First-principles data

Formula; Symmetry; System; Functional; Result; lab value
BiYO2I2; -; Br_I (next to 1 Bi, 4 I, 4 O and 4 Y) in a sheet, site fraction 1/8; r2SCAN; "lattice parameter a 3.956 Å; thickness excluding van der Waals radii 6.122 Å; avg. dopant–NN distance (13 neighbors) 3.539 Å; areal strain based on area per atom -0.714 %"; -
InZnIrBa; No. 160; -; r2SCAN; "lattice parameter a 4.459 Å; unit-cell parameter c 18.22 Å"; -
AuYSi; No. 186; -; PBEsol; "lattice parameter a 4.249 Å; unit-cell parameter c 7.669 Å"; a = 4.288 Å (single crystal, single-crystal diffractometry)
Ba6NO3F2; C2/m; -; r2SCAN; "lattice parameter a 6.823 Å; length of lattice vector b 11.85 Å; unit-cell parameter c 6.854 Å"; -
AlIn2PSb2; No. 8; -; r2SCAN; "lattice parameter a 14.47 Å; length of lattice vector b 4.363 Å; unit-cell parameter c 12.37 Å"; -
AlPt2; No. 225; Pd_Pt, site fraction 1/16; r2SCAN; "lattice parameter a 5.777 Å; avg. dopant–NN distance (4 neighbors) 2.506 Å; volumetric strain based on volume per atom 0.024 %"; -
Hf4Pd; I4/mmm; Zr substituting for Hf (13-fold site), 1 in 20; r2SCAN; "lattice parameter a 3.205 Å; unit-cell parameter c 20.04 Å; avg. dopant–NN distance (13 neighbors) 3.110 Å; volumetric strain based on volume per atom 0.190 %"; -
BiZn2ScO6; No. 146; In_Zn (site 2 of 2), site fraction 1/8; r2SCAN; "lattice parameter a 5.363 Å; unit-cell parameter c 14.35 Å; avg. dopant–NN distance (3 neighbors) 2.101 Å; volumetric strain based on volume per atom 2.166 %"; -
AgPt9V2; No. 123; Au_Pt (site 1 of 4), site fraction 1/18; r2SCAN; "lattice parameter a 3.917 Å; unit-cell parameter c 11.84 Å; avg. dopant–NN distance (12 neighbors) 2.848 Å; volumetric strain based on volume per atom 0.706 %"; -
CaFe2BiO6; R3; Mn substituting for Fe (site 2 of 2), 12.5% Mn; r2SCAN; "lattice parameter a 5.455 Å; unit-cell parameter c 13.37 Å; avg. dopant–NN distance (6 neighbors) 1.916 Å; volumetric strain based on volume per atom -0.134 %"; -
Ca2Pd4Ga3Sb; P-4m2; -; r2SCAN; "lattice parameter a 4.385 Å; unit-cell parameter c 10.27 Å"; -
Sn2Hf2S7Se; No. 6; Bi_Sn (next to 4 S and 2 Se), site fraction 1/4; r2SCAN+D3(BJ); "lattice parameter a 6.473 Å; length of lattice vector b 3.675 Å; unit-cell parameter c 11.98 Å; avg. dopant–NN distance (6 neighbors) 2.718 Å; volumetric strain based on volume per atom 1.326 %"; -
SnCdAg2S2Se2; No. 1; -; HSE06; "lattice parameter a 5.871 Å; length of lattice vector b 5.886 Å; unit-cell parameter c 7.378 Å; crystallographic density D_x 5.256 g/cc; average nearest-neighbour interatomic distance 2.503 Å; mean Cd–neighbor distance (4 nearest neighbors) 2.626 Å"; -
MoCa3O6; No. 148; substitutional vanadium on the molybdenum site (site 2 of 2), site fraction 1/4; r2SCAN; "lattice parameter a 9.314 Å; unit-cell parameter c 10.95 Å; avg. dopant–NN distance (6 neighbors) 1.888 Å; volumetric strain based on volume per atom -0.578 %"; -
delafossite GaCuO2; -; -; r2SCAN; "lattice parameter a 2.974 Å; unit-cell parameter c 17.20 Å"; a = 2.977, c = 17.171 Å (delafossite)
NiAs-type CuSn; -; Co_Sn, site fraction 1/16; r2SCAN; "lattice parameter a 4.101 Å; unit-cell parameter c 5.012 Å; avg. dopant–NN distance (6 neighbors) 2.608 Å; volumetric strain based on volume per atom -1.849 %"; -